Relaxed structures from a DFT study of Ca on Si's site in Si2CN4 (Aea2)

They can include metastable forms and reference structures, such as a clean host or a free molecule. Learned potentials proposed many of the starting structures, and made any amorphous part.

A periodic cell (C12CaN48Si23, charge -2), relaxed in r2SCAN with forces of up to 0.19 eV/Å left:
84
Lattice="10.9346 0 0 5.4673 -6.963 -7.2743 5.4673 6.963 -7.2743" pbc="T T T"
C 16.359 0.069 -14.386
C 10.893 -0.389 -13.518
N 10.825 0.525 -12.746
N 13.793 -1.112 -11.963
N 19.248 -1.212 -11.851
C 19.056 -0.022 -11.918
N 18.805 1.155 -11.928
C 13.687 0.084 -11.796
N 13.592 1.268 -11.573
Si 7.679 -4.193 -9.788
Si 13.177 -4.064 -9.72
Si 15.957 -2.871 -9.723
Si 10.389 -2.776 -9.732
Si 16.932 2.782 -9.748
Si 11.49 2.878 -9.745
Si 8.706 4.09 -9.706
Si 14.25 4.198 -9.722
N 10.695 -1.127 -9.499
C 16.448 -0.044 -9.493
C 10.928 0.058 -9.513
N 16.505 1.165 -9.52
N 16.387 -1.243 -9.407
N 11.153 1.242 -9.441
N 17.071 -3.992 -9.231
N 11.654 -3.701 -8.99
N 8.895 -3.218 -8.997
N 14.403 -3.129 -8.971
N 7.517 3.079 -8.963
N 12.993 3.274 -8.98
N 10.243 3.802 -8.971
N 15.746 3.763 -8.98
Si 11.488 -4.066 -7.312
Si 8.698 -2.932 -7.287
Si 14.21 -2.701 -7.288
Si 7.69 2.742 -7.281
Si 13.157 2.906 -7.309
Si 15.948 4.144 -7.315
Si 10.389 4.188 -7.308
Ca 5.693 -4.884 -7.215
N 13.53 -1.127 -7.224
C 13.544 0.076 -7.157
N 5.521 5.732 -7.171
N 11.088 -5.705 -7.099
N 8.257 -1.279 -7.064
C 8.191 -0.078 -7.06
N 10.69 5.841 -7.077
N 8.131 1.135 -6.996
N 13.538 1.281 -7.043
N 13.009 -3.76 -6.567
N 10.304 -3.07 -6.578
N 11.647 3.28 -6.559
N 8.878 3.788 -6.566
N 14.402 3.853 -6.584
N 7.686 -3.995 -6.515
N 15.648 -2.92 -6.498
N 6.161 3.076 -6.545
Si 7.716 -4.111 -4.865
Si 13.135 -4.143 -4.893
Si 4.907 -2.754 -4.867
Si 10.427 -2.755 -4.889
Si 6.041 2.82 -4.851
Si 11.485 2.892 -4.878
Si 8.748 4.228 -4.898
Si 14.238 4.156 -4.904
C 10.935 0.066 -4.686
N 11.006 1.268 -4.727
N 10.853 -1.137 -4.594
C 5.438 0.035 -4.457
N 5.742 1.205 -4.475
N 5.133 -1.126 -4.357
N 13.068 3.115 -4.221
N 10.27 3.903 -4.173
N 11.627 -3.753 -4.136
N 6.189 -3.681 -4.125
N 3.426 -3.256 -4.082
N 8.919 -3.079 -4.12
N 7.555 3.239 -4.126
N 4.822 3.822 -4.145
C 2.751 -0.063 -2.256
N 2.723 1.142 -2.292
N 2.775 -1.269 -2.16
N 8.449 -1.122 -2.16
C 8.263 0.068 -2.189
N 8.089 1.264 -2.144

A periodic cell (C12CaN48Si23, atomic moments summing to 1.4 μB), relaxed in r2SCAN with forces of up to 0.18 eV/Å left:
84
Lattice="10.9346 0 0 5.4673 -6.963 -7.2743 5.4673 6.963 -7.2743" pbc="T T T"
C 16.384 0.027 -14.354
C 10.857 -0.386 -13.394
N 10.859 0.555 -12.65
N 13.736 -1.15 -11.974
C 19.041 -0.031 -11.902
C 13.719 0.054 -11.901
N 18.823 1.154 -11.921
N 19.217 -1.227 -11.836
N 13.711 1.26 -11.787
Si 7.634 -4.125 -9.736
Si 13.162 -4.09 -9.726
Si 10.406 -2.794 -9.746
Si 15.868 -2.716 -9.738
Si 11.505 2.841 -9.723
Si 16.959 2.901 -9.729
Si 8.786 4.167 -9.745
Si 14.22 4.204 -9.701
N 10.718 -1.157 -9.475
C 10.938 0.03 -9.492
C 16.396 0.098 -9.473
N 16.138 -1.076 -9.438
N 11.153 1.215 -9.421
N 16.646 1.276 -9.437
N 17.07 -3.699 -9.122
N 11.632 -3.754 -8.998
N 8.905 -3.22 -8.994
N 14.344 -3.087 -9
N 13.013 3.212 -8.964
N 7.536 3.272 -8.973
N 10.283 3.811 -8.973
N 15.739 3.852 -8.976
Ca 5.818 -5.221 -7.453
Si 11.474 -4.12 -7.326
Si 8.721 -2.841 -7.322
Si 14.229 -2.802 -7.303
Si 7.688 2.816 -7.318
Si 13.161 2.843 -7.291
Si 10.413 4.164 -7.296
Si 15.916 4.155 -7.292
N 11.075 -5.741 -7.087
N 8.271 -1.231 -7.076
C 8.177 -0.026 -7.125
C 13.695 0.022 -7.051
N 8.089 1.176 -7.122
N 5.444 5.777 -7.089
N 13.879 -1.168 -7.026
N 13.511 1.214 -7.008
N 10.746 5.799 -7.02
N 12.979 -3.758 -6.559
N 10.255 -3.152 -6.565
N 6.165 3.112 -6.556
N 8.891 3.793 -6.563
N 14.383 3.819 -6.556
N 7.629 -3.908 -6.532
N 15.655 -3.343 -6.529
N 11.643 3.215 -6.549
Si 13.139 -4.148 -4.882
Si 4.964 -2.87 -4.918
Si 10.427 -2.751 -4.888
Si 6.017 2.792 -4.869
Si 11.456 2.877 -4.865
Si 14.21 4.138 -4.875
Si 8.728 4.189 -4.898
Si 7.733 -4.107 -4.827
N 5.309 -1.209 -4.758
N 10.845 -1.122 -4.712
C 5.489 -0.022 -4.67
C 10.901 0.082 -4.672
N 10.948 1.284 -4.57
N 5.663 1.169 -4.526
N 13.033 3.086 -4.172
N 10.265 3.927 -4.163
N 6.221 -3.731 -4.107
N 11.64 -3.712 -4.13
N 3.457 -3.231 -4.121
N 8.922 -3.075 -4.107
N 7.539 3.185 -4.136
N 4.811 3.808 -4.149
N 3.013 -1.118 -2.309
C 2.662 0.022 -2.179
C 8.236 0.062 -2.166
N 8.356 -1.135 -2.147
N 8.143 1.268 -2.103
N 2.277 1.167 -1.975

A periodic cell (C12CaN48Si23, charge +2), relaxed in r2SCAN with forces of up to 0.21 eV/Å left:
84
Lattice="10.9346 0 0 5.4673 -6.963 -7.2743 5.4673 6.963 -7.2743" pbc="T T T"
C 16.465 0.008 -14.267
N 19.389 1.33 -12.176
C 19.222 0.127 -11.97
N 13.092 1.135 -12.015
N 14.016 -1.107 -11.86
C 13.589 0.013 -11.939
N 19.155 -1.056 -11.765
N 10.22 -2.962 -11.322
N 17.1 2.995 -11.341
Si 7.779 -4.339 -9.737
Si 13.076 -4.132 -9.681
Si 14.243 4.139 -9.677
Si 15.902 -3.072 -9.623
Si 10.321 -2.739 -9.614
Si 16.934 2.607 -9.648
Si 11.474 2.864 -9.643
Si 8.686 4.082 -9.575
N 11.191 1.201 -9.491
C 16.569 -0.297 -9.37
C 10.895 0.039 -9.356
N 16.606 0.918 -9.426
N 16.552 -1.519 -9.272
N 17.019 -4.456 -9.163
N 10.6 -1.123 -9.196
N 11.569 -3.729 -8.922
N 14.363 -3.271 -8.886
N 8.791 -3.204 -8.908
N 7.512 3.012 -8.887
N 12.982 3.265 -8.907
N 15.749 3.696 -8.936
N 10.233 3.764 -8.878
N 16.494 -5.538 -8.48
N 16.31 6.155 -7.516
Si 15.916 4.376 -7.359
Si 11.456 -4.128 -7.257
Si 14.214 -2.692 -7.256
Si 8.615 -2.825 -7.233
N 13.929 -1.025 -7.23
Si 7.624 2.832 -7.176
Si 13.213 2.961 -7.229
Si 10.414 4.145 -7.214
C 13.807 0.17 -7.095
N 11.297 -5.781 -6.955
N 10.722 5.799 -6.966
N 8.318 -1.181 -6.931
C 8.048 -0.001 -6.888
N 13.708 1.365 -6.928
N 7.776 1.175 -6.779
N 7.463 -3.812 -6.476
N 12.903 -3.552 -6.481
N 10.156 -3.273 -6.491
N 11.673 3.217 -6.48
N 6.168 3.485 -6.476
N 8.911 3.745 -6.467
N 14.389 4.071 -6.528
N 15.569 -3.179 -6.345
Ca 5.353 -5.422 -5.988
Si 7.63 -4.081 -4.81
Si 13.178 -4.046 -4.841
Si 10.427 -2.932 -4.799
Si 4.887 -2.63 -4.761
Si 11.502 2.753 -4.83
Si 5.947 3.024 -4.824
Si 8.775 4.154 -4.798
Si 14.165 4.28 -4.813
N 5.51 1.393 -4.657
N 10.877 -1.313 -4.6
C 11.035 -0.112 -4.65
C 5.396 0.194 -4.604
N 11.211 1.084 -4.649
N 5.277 -1.009 -4.508
N 6.106 -3.694 -4.057
N 13.017 3.188 -4.087
N 7.47 3.312 -4.053
N 10.249 3.671 -4.05
N 8.92 -3.285 -4.039
N 3.378 -3.063 -3.992
C 8.18 0 -2.273
N 2.952 1.078 -2.334
N 7.86 1.164 -2.253
N 8.523 -1.159 -2.246
C 2.874 -0.112 -2.134
N 2.797 -1.289 -1.873
C 11.022 0.215 -0.93

A periodic cell (C12CaN48Si23, charge +4), relaxed in r2SCAN with forces of up to 0.15 eV/Å left:
84
Lattice="10.9346 0 0 5.4673 -6.963 -7.2743 5.4673 6.963 -7.2743" pbc="T T T"
C 16.523 -0.031 -14.309
C 11.647 0.126 -13.718
N 12.302 1.066 -13.307
N 19.128 1.294 -11.932
Si 13.016 2.13 -11.937
N 13.771 -1.41 -11.78
C 19.201 0.097 -11.693
N 19.346 -1.097 -11.617
C 13.686 -0.291 -11.371
N 11.582 2.932 -11.383
N 13.577 0.86 -10.965
Si 14.15 4.046 -9.881
Si 13.189 -4.244 -9.787
Si 10.469 -2.955 -9.77
Si 15.788 -2.634 -9.788
Si 8.809 4.295 -9.772
Si 11.454 2.747 -9.657
Si 16.923 3.009 -9.745
Si 7.646 -4.079 -9.566
N 16.114 -1.008 -9.603
C 16.338 0.187 -9.554
N 16.562 1.366 -9.467
N 11.063 1.046 -9.303
C 10.838 -0.102 -9.111
N 11.672 -3.916 -9.019
N 8.948 -3.162 -8.977
N 14.313 -3.127 -9.049
N 12.986 3.163 -8.963
N 7.522 3.382 -9.038
N 10.268 3.769 -8.971
N 15.684 4.022 -9.004
N 10.566 -1.321 -8.894
N 17.045 -3.427 -8.732
Si 9.407 -2.149 -7.68
N 6.05 -3.453 -7.417
Si 14.216 -2.67 -7.404
Si 7.635 2.946 -7.38
Si 11.577 -4.183 -7.314
Si 13.233 2.933 -7.266
Si 10.437 4.107 -7.28
Si 15.919 4.467 -7.287
N 7.804 1.259 -7.176
C 8.101 0.107 -7.098
Ca 14.142 -6.366 -7.02
N 11.528 -5.858 -6.957
N 8.357 -1.091 -6.973
N 13.91 -1.073 -7.047
C 13.834 0.143 -7.026
N 10.722 5.786 -7.05
N 13.76 1.343 -6.948
N 5.374 6.219 -6.907
N 15.892 -3.095 -6.745
N 13.153 -3.794 -6.602
N 10.358 -3.146 -6.646
N 6.159 3.389 -6.596
N 8.931 3.722 -6.557
N 11.693 3.196 -6.512
N 14.349 4.102 -6.535
Si 5.991 2.787 -4.982
Si 13.189 -4.005 -4.859
Si 5.108 -2.851 -4.896
Si 10.293 -2.883 -4.941
Si 8.755 3.967 -4.879
C 5.559 -0.047 -4.808
N 5.507 1.162 -4.846
Si 11.53 2.736 -4.841
Si 14.198 4.222 -4.785
N 5.621 -1.259 -4.733
C 10.833 -0.068 -4.671
N 11.212 1.084 -4.668
N 10.427 -1.211 -4.643
N 8.808 -3.528 -4.27
N 11.647 -3.678 -4.178
N 3.521 -3.051 -4.198
N 7.531 2.964 -4.192
N 4.846 3.827 -4.159
N 10.272 3.677 -4.095
N 12.986 3.223 -4.007
N 8.155 -1.256 -2.593
C 8.181 -0.073 -2.432
N 3.097 -1.009 -2.251
C 2.672 0.115 -2.14
N 8.234 1.119 -2.082
N 2.239 1.24 -1.965

A periodic cell (C12CaN48Si23, charge -1, atomic moments summing to 0.7 μB), relaxed in r2SCAN with forces of up to 0.30 eV/Å left:
84
Lattice="10.9346 0 0 5.4673 -6.963 -7.2743 5.4673 6.963 -7.2743" pbc="T T T"
C 16.382 0.035 -14.359
C 10.862 -0.385 -13.412
N 10.869 0.542 -12.654
N 13.699 -1.144 -11.948
C 19.047 -0.023 -11.908
C 13.694 0.061 -11.851
N 18.82 1.161 -11.924
N 19.224 -1.218 -11.843
N 13.697 1.262 -11.703
Si 7.61 -4.115 -9.746
Si 13.16 -4.09 -9.734
Si 10.395 -2.802 -9.74
Si 15.885 -2.75 -9.748
Si 11.509 2.833 -9.708
Si 16.954 2.886 -9.736
Si 8.776 4.161 -9.735
Si 14.23 4.199 -9.702
N 10.715 -1.164 -9.474
N 16.132 -1.091 -9.459
C 10.939 0.022 -9.486
C 16.382 0.083 -9.488
N 11.158 1.207 -9.408
N 16.628 1.265 -9.449
N 17.053 -3.744 -9.165
N 11.635 -3.751 -8.995
N 8.9 -3.225 -8.991
N 14.345 -3.097 -9
N 13.019 3.214 -8.957
N 7.528 3.255 -8.972
N 10.277 3.802 -8.966
N 15.746 3.841 -8.971
Ca 5.872 -5.196 -7.435
Si 11.473 -4.107 -7.319
Si 8.7 -2.868 -7.304
Si 14.231 -2.786 -7.308
Si 7.682 2.809 -7.314
Si 13.154 2.854 -7.282
Si 10.407 4.166 -7.292
Si 15.918 4.17 -7.291
N 11.077 -5.733 -7.085
N 8.299 -1.225 -7.089
C 8.197 -0.025 -7.128
C 13.684 0.033 -7.056
N 8.102 1.182 -7.117
N 5.437 5.777 -7.109
N 13.861 -1.157 -7.037
N 13.505 1.226 -7.007
N 10.743 5.806 -7.033
N 12.991 -3.758 -6.565
N 10.276 -3.121 -6.574
N 6.158 3.111 -6.558
N 8.88 3.802 -6.569
N 14.386 3.819 -6.562
N 7.625 -3.885 -6.5
N 15.637 -3.314 -6.51
N 11.634 3.219 -6.542
Si 13.148 -4.139 -4.885
Si 4.976 -2.88 -4.904
Si 10.427 -2.75 -4.893
Si 6.018 2.789 -4.873
Si 11.457 2.888 -4.852
Si 14.217 4.142 -4.885
Si 8.716 4.211 -4.903
Si 7.741 -4.108 -4.843
N 5.308 -1.215 -4.742
N 10.843 -1.122 -4.691
C 5.484 -0.028 -4.665
C 10.902 0.083 -4.67
N 10.95 1.286 -4.588
N 5.654 1.167 -4.532
N 13.048 3.092 -4.19
N 10.248 3.938 -4.185
N 6.224 -3.738 -4.086
N 11.649 -3.707 -4.134
N 3.468 -3.24 -4.107
N 8.93 -3.077 -4.101
N 7.539 3.182 -4.145
N 4.81 3.8 -4.148
N 3.031 -1.128 -2.318
N 8.34 -1.142 -2.155
C 2.696 0.021 -2.196
C 8.223 0.056 -2.173
N 8.123 1.261 -2.114
N 2.337 1.171 -2.009

A periodic cell (C12CaN48Si23, charge +1, atomic moments summing to 0.7 μB), relaxed in r2SCAN with forces of up to 0.18 eV/Å left:
84
Lattice="10.9346 0 0 5.4673 -6.963 -7.2743 5.4673 6.963 -7.2743" pbc="T T T"
C 16.475 0.015 -14.278
N 19.403 1.321 -12.156
C 19.237 0.117 -11.966
N 13.093 1.127 -12.009
C 13.583 0.004 -11.93
N 14.001 -1.119 -11.839
N 19.166 -1.067 -11.771
N 10.219 -2.964 -11.323
N 17.092 2.994 -11.338
Si 7.768 -4.332 -9.724
Si 13.08 -4.125 -9.672
Si 11.47 2.873 -9.656
Si 14.24 4.137 -9.682
Si 15.91 -3.083 -9.622
Si 10.323 -2.743 -9.614
Si 16.935 2.61 -9.645
Si 8.687 4.09 -9.582
N 11.167 1.213 -9.489
C 16.57 -0.296 -9.389
C 10.884 0.046 -9.366
N 16.61 0.922 -9.438
N 16.549 -1.516 -9.299
N 17.021 -4.449 -9.163
N 10.599 -1.119 -9.218
N 11.573 -3.721 -8.92
N 14.378 -3.285 -8.885
N 8.793 -3.198 -8.909
N 7.513 3.021 -8.89
N 12.978 3.263 -8.908
N 15.744 3.696 -8.938
N 10.232 3.769 -8.88
N 16.506 -5.538 -8.459
N 16.312 6.161 -7.481
Si 15.919 4.382 -7.359
N 13.896 -1.043 -7.252
Si 11.461 -4.109 -7.247
Si 8.628 -2.829 -7.229
Si 14.232 -2.721 -7.24
Si 7.628 2.829 -7.179
Si 13.216 2.943 -7.231
Si 10.419 4.156 -7.216
C 13.792 0.149 -7.111
N 11.294 -5.774 -6.969
N 10.743 5.801 -6.979
N 8.308 -1.185 -6.941
C 8.053 -0.003 -6.897
N 13.707 1.35 -6.943
N 7.793 1.176 -6.791
N 7.456 -3.834 -6.482
N 12.915 -3.579 -6.472
N 10.158 -3.258 -6.491
N 11.675 3.215 -6.481
N 6.167 3.477 -6.475
N 8.911 3.755 -6.469
N 14.393 4.059 -6.531
N 15.608 -3.148 -6.361
Ca 5.339 -5.357 -6.003
Si 7.627 -4.096 -4.806
Si 13.174 -4.057 -4.841
Si 10.431 -2.925 -4.812
Si 4.877 -2.626 -4.781
Si 11.505 2.754 -4.828
Si 5.95 3.018 -4.822
Si 8.775 4.15 -4.797
Si 14.164 4.267 -4.818
N 11.208 1.089 -4.653
N 10.862 -1.304 -4.574
C 11.027 -0.106 -4.64
C 5.386 0.196 -4.574
N 5.498 1.396 -4.633
N 5.266 -1.005 -4.463
N 6.103 -3.694 -4.071
N 13.019 3.187 -4.081
N 7.473 3.302 -4.052
N 10.251 3.673 -4.054
N 8.925 -3.293 -4.044
N 3.37 -3.07 -3.994
C 8.179 0 -2.271
N 2.957 1.086 -2.329
N 7.863 1.164 -2.257
N 8.514 -1.162 -2.24
C 2.872 -0.105 -2.133
N 2.79 -1.282 -1.876
C 11.019 0.218 -0.909

A periodic cell (C12CaN48Si23, charge +3, atomic moments summing to 0.7 μB), relaxed in r2SCAN with forces of up to 0.11 eV/Å left:
84
Lattice="10.9346 0 0 5.4673 -6.963 -7.2743 5.4673 6.963 -7.2743" pbc="T T T"
C 16.439 0.014 -14.288
C 11.742 0.026 -13.681
N 12.301 1.037 -13.277
N 19.245 1.253 -12.228
C 19.265 0.066 -11.918
Si 13.028 2.148 -11.917
N 13.718 -1.42 -11.739
N 19.362 -1.104 -11.647
N 11.572 2.922 -11.381
C 13.682 -0.292 -11.344
N 13.601 0.869 -10.959
Si 14.138 4.058 -9.859
Si 13.175 -4.252 -9.753
Si 10.436 -2.963 -9.773
Si 15.814 -2.676 -9.756
Si 8.789 4.266 -9.782
Si 11.436 2.749 -9.656
Si 16.919 2.973 -9.744
Si 7.601 -4.082 -9.569
N 16.067 -1.022 -9.6
C 16.324 0.162 -9.54
N 16.572 1.338 -9.439
N 11.052 1.046 -9.309
C 10.809 -0.102 -9.128
N 11.646 -3.911 -9.022
N 8.916 -3.164 -8.981
N 14.32 -3.157 -9.015
N 12.966 3.164 -8.962
N 7.505 3.373 -9.028
N 10.245 3.758 -8.966
N 15.68 3.993 -9.003
N 10.523 -1.316 -8.916
N 17.022 -3.519 -8.783
Si 9.361 -2.138 -7.684
N 6.098 -3.501 -7.372
Si 14.196 -2.661 -7.373
Si 7.639 2.964 -7.367
Ca 15.159 -5.546 -7.263
Si 11.515 -4.164 -7.313
Si 13.214 2.944 -7.267
Si 10.44 4.145 -7.28
Si 15.908 4.425 -7.286
N 7.836 1.286 -7.156
N 13.878 -1.052 -7.08
C 8.1 0.128 -7.08
N 10.787 5.791 -7.07
N 8.332 -1.072 -6.954
C 13.807 0.159 -7.04
N 11.173 -5.756 -6.894
N 13.739 1.357 -6.944
N 5.49 6.15 -6.931
N 15.783 -3.206 -6.683
N 13.074 -3.752 -6.622
N 10.329 -3.088 -6.64
N 6.152 3.36 -6.58
N 11.672 3.186 -6.516
N 8.923 3.765 -6.546
N 14.356 4.062 -6.535
Si 5.982 2.763 -4.961
Si 13.178 -4.07 -4.912
Si 5.062 -2.887 -4.917
Si 10.297 -2.894 -4.934
Si 8.745 3.965 -4.858
C 5.539 -0.077 -4.786
N 5.508 1.134 -4.819
Si 11.51 2.738 -4.847
Si 14.182 4.215 -4.801
N 5.577 -1.289 -4.711
N 11.174 1.082 -4.664
N 10.463 -1.235 -4.563
C 10.828 -0.079 -4.634
N 8.8 -3.507 -4.25
N 11.64 -3.747 -4.185
N 3.489 -3.108 -4.193
N 7.528 2.942 -4.171
N 4.828 3.811 -4.161
N 10.262 3.682 -4.088
N 12.972 3.21 -4.02
N 8.176 -1.239 -2.543
N 3.084 -1.033 -2.293
C 8.188 -0.069 -2.317
C 2.682 0.098 -2.167
N 8.254 1.13 -1.984
N 2.264 1.224 -1.98

A periodic cell (C12CaN48Si23, charge -1, atomic moments summing to 0.7 μB), relaxed in r2SCAN with forces of up to 0.15 eV/Å left:
84
Lattice="10.9346 0 0 5.4673 -6.963 -7.2743 5.4673 6.963 -7.2743" pbc="T T T"
C 16.38 0.059 -14.393
C 10.925 -0.413 -13.44
N 10.954 0.472 -12.637
N 13.787 -1.114 -11.987
C 19.06 -0.004 -11.953
N 18.864 1.183 -11.992
N 19.212 -1.2 -11.868
C 13.736 0.087 -11.889
N 13.711 1.29 -11.74
Si 7.649 -4.164 -9.794
Si 10.381 -2.764 -9.753
Si 16.931 2.812 -9.757
Si 13.157 -4.057 -9.741
Si 15.929 -2.837 -9.746
Si 11.501 2.867 -9.73
Si 8.725 4.116 -9.729
Si 14.243 4.222 -9.72
N 10.678 -1.124 -9.477
C 16.429 -0.012 -9.499
C 10.936 0.055 -9.5
N 16.524 1.194 -9.526
N 16.332 -1.209 -9.409
N 11.192 1.232 -9.428
N 17.055 -3.928 -9.219
N 11.629 -3.705 -9.01
N 8.874 -3.186 -9.017
N 14.375 -3.108 -9.003
N 7.518 3.126 -8.989
N 13.007 3.27 -8.986
N 10.252 3.803 -8.989
N 15.747 3.805 -8.998
Ca 5.713 -5.118 -7.346
Si 11.48 -4.082 -7.339
Si 8.698 -2.846 -7.339
Si 14.246 -2.744 -7.315
Si 7.675 2.794 -7.309
Si 13.157 2.901 -7.313
Si 10.394 4.187 -7.324
Si 15.928 4.183 -7.328
N 5.454 5.796 -7.178
N 11.123 -5.717 -7.102
N 13.805 -1.112 -7.143
C 8.154 -0.038 -7.065
C 13.669 0.083 -7.115
N 10.696 5.837 -7.087
N 8.252 -1.241 -7.043
N 8.063 1.165 -7.023
N 13.525 1.279 -7.032
N 12.976 -3.701 -6.578
N 10.241 -3.144 -6.579
N 6.156 3.129 -6.564
N 11.639 3.269 -6.572
N 8.879 3.801 -6.583
N 14.389 3.864 -6.592
N 7.614 -3.895 -6.524
N 15.661 -3.183 -6.516
Si 13.137 -4.122 -4.912
Si 4.934 -2.822 -4.901
Si 10.425 -2.756 -4.897
Si 6.012 2.832 -4.876
Si 11.473 2.891 -4.892
Si 8.738 4.214 -4.914
Si 14.216 4.169 -4.914
Si 7.721 -4.089 -4.827
N 10.867 -1.138 -4.696
C 10.933 0.069 -4.726
N 10.992 1.271 -4.705
N 5.247 -1.164 -4.604
C 5.455 0.022 -4.601
N 5.66 1.214 -4.528
N 11.626 -3.748 -4.152
N 13.052 3.117 -4.225
N 4.805 3.845 -4.161
N 10.263 3.911 -4.192
N 6.202 -3.71 -4.114
N 3.433 -3.224 -4.11
N 8.912 -3.047 -4.126
N 7.535 3.231 -4.149
N 2.838 -1.23 -2.207
N 8.437 -1.105 -2.163
C 2.736 -0.028 -2.228
C 8.243 0.083 -2.192
N 2.62 1.173 -2.17
N 8.069 1.278 -2.143

A periodic cell (C12CaN48Si23, charge -2), relaxed in r2SCAN with forces of up to 0.20 eV/Å left:
84
Lattice="10.9346 0 0 5.4673 -6.963 -7.2743 5.4673 6.963 -7.2743" pbc="T T T"
C 16.347 0.061 -14.371
C 10.889 -0.374 -13.472
N 10.894 0.533 -12.691
N 13.716 -1.141 -11.995
N 19.232 -1.221 -11.874
C 19.056 -0.026 -11.914
N 18.821 1.155 -11.897
C 13.682 0.056 -11.806
N 13.655 1.242 -11.569
Si 7.639 -4.14 -9.758
Si 13.164 -4.088 -9.729
Si 10.396 -2.79 -9.731
Si 15.899 -2.794 -9.734
Si 11.515 2.851 -9.739
Si 16.959 2.852 -9.747
Si 8.764 4.125 -9.729
Si 14.246 4.186 -9.723
N 10.712 -1.146 -9.483
C 10.937 0.04 -9.497
C 16.393 0.044 -9.49
N 16.594 1.236 -9.47
N 16.183 -1.137 -9.444
N 11.151 1.225 -9.419
N 17.062 -3.822 -9.2
N 11.642 -3.737 -8.993
N 8.904 -3.221 -8.992
N 14.362 -3.125 -8.989
N 7.538 3.177 -8.971
N 13.021 3.226 -8.971
N 10.281 3.801 -8.974
N 15.757 3.816 -8.983
Ca 5.794 -4.983 -7.299
Si 11.478 -4.078 -7.309
Si 8.704 -2.925 -7.282
Si 14.232 -2.766 -7.288
Si 7.696 2.77 -7.305
Si 13.165 2.866 -7.297
Si 10.411 4.177 -7.306
Si 15.939 4.169 -7.31
N 5.444 5.78 -7.162
N 11.035 -5.706 -7.083
N 8.248 -1.271 -7.074
N 13.627 -1.167 -7.136
C 8.175 -0.069 -7.098
C 13.583 0.036 -7.103
N 8.103 1.144 -7.069
N 10.714 5.828 -7.062
N 13.517 1.241 -7.011
N 13.005 -3.794 -6.573
N 10.315 -3.049 -6.581
N 6.174 3.113 -6.555
N 8.896 3.778 -6.571
N 14.406 3.821 -6.577
N 7.713 -4.007 -6.508
N 15.669 -3.074 -6.529
N 11.656 3.261 -6.548
Si 7.745 -4.142 -4.86
Si 13.156 -4.144 -4.894
Si 4.955 -2.826 -4.913
Si 10.436 -2.742 -4.891
Si 6.026 2.811 -4.867
Si 11.478 2.902 -4.862
Si 14.235 4.143 -4.901
Si 8.732 4.213 -4.908
C 10.907 0.087 -4.658
N 10.97 1.291 -4.673
N 10.827 -1.116 -4.584
C 5.457 0.007 -4.555
N 5.252 -1.176 -4.514
N 5.649 1.205 -4.517
N 13.068 3.1 -4.203
N 10.262 3.934 -4.183
N 6.22 -3.72 -4.117
N 11.654 -3.717 -4.14
N 3.462 -3.255 -4.099
N 8.937 -3.097 -4.117
N 7.55 3.195 -4.142
N 4.823 3.827 -4.147
N 2.937 -1.198 -2.255
N 8.368 -1.149 -2.175
C 2.709 -0.015 -2.211
C 8.228 0.047 -2.192
N 2.459 1.163 -2.1
N 8.095 1.248 -2.136

A periodic cell (C12CaN48Si23, charge -1, atomic moments summing to 0.7 μB), relaxed in r2SCAN with forces of up to 0.13 eV/Å left:
84
Lattice="10.9346 0 0 5.4673 -6.963 -7.2743 5.4673 6.963 -7.2743" pbc="T T T"
C 16.384 0.042 -14.382
C 10.922 -0.411 -13.438
N 10.921 0.483 -12.644
N 13.802 -1.113 -11.977
N 18.848 1.174 -11.966
C 19.055 -0.011 -11.928
C 13.733 0.087 -11.886
N 19.216 -1.205 -11.842
N 13.69 1.29 -11.745
Si 7.656 -4.177 -9.783
Si 13.159 -4.063 -9.725
Si 15.937 -2.852 -9.726
Si 10.384 -2.772 -9.739
Si 16.927 2.799 -9.739
Si 11.499 2.861 -9.716
Si 8.719 4.104 -9.708
Si 14.243 4.215 -9.701
N 10.672 -1.13 -9.463
C 10.938 0.047 -9.49
C 16.428 -0.026 -9.483
N 16.516 1.18 -9.517
N 16.335 -1.223 -9.388
N 11.203 1.221 -9.424
N 17.063 -3.946 -9.203
N 11.633 -3.709 -8.992
N 8.877 -3.196 -9.004
N 14.385 -3.129 -8.982
N 7.514 3.111 -8.969
N 13.005 3.263 -8.971
N 10.247 3.788 -8.971
N 15.746 3.794 -8.979
Ca 5.664 -5.086 -7.316
Si 11.478 -4.097 -7.324
Si 8.703 -2.851 -7.331
Si 14.232 -2.742 -7.297
Si 7.674 2.786 -7.289
Si 13.161 2.894 -7.297
Si 10.397 4.171 -7.308
Si 15.93 4.176 -7.31
N 13.729 -1.122 -7.164
N 5.482 5.78 -7.16
N 11.117 -5.732 -7.098
C 13.646 0.077 -7.112
N 10.713 5.818 -7.068
N 8.263 -1.247 -7.029
C 8.161 -0.045 -7.047
N 8.069 1.157 -7.001
N 13.552 1.278 -7.009
N 12.973 -3.718 -6.561
N 10.235 -3.164 -6.562
N 11.639 3.248 -6.555
N 8.881 3.794 -6.566
N 14.386 3.868 -6.577
N 7.608 -3.896 -6.514
N 15.654 -3.133 -6.496
N 6.155 3.114 -6.548
Si 13.13 -4.13 -4.894
Si 4.917 -2.808 -4.878
Si 10.419 -2.767 -4.882
Si 6.016 2.83 -4.859
Si 11.477 2.882 -4.874
Si 8.743 4.211 -4.898
Si 14.217 4.166 -4.899
Si 7.708 -4.085 -4.81
N 10.856 -1.147 -4.694
C 10.933 0.059 -4.711
N 11.004 1.26 -4.675
C 5.448 0.026 -4.556
N 5.208 -1.153 -4.539
N 5.685 1.212 -4.499
N 13.055 3.113 -4.211
N 10.266 3.902 -4.174
N 11.619 -3.755 -4.133
N 6.191 -3.704 -4.101
N 3.422 -3.23 -4.089
N 8.906 -3.054 -4.108
N 7.537 3.237 -4.131
N 4.805 3.838 -4.146
N 2.835 -1.244 -2.164
C 2.749 -0.041 -2.217
C 8.243 0.074 -2.179
N 2.652 1.162 -2.19
N 8.443 -1.113 -2.138
N 8.063 1.268 -2.141
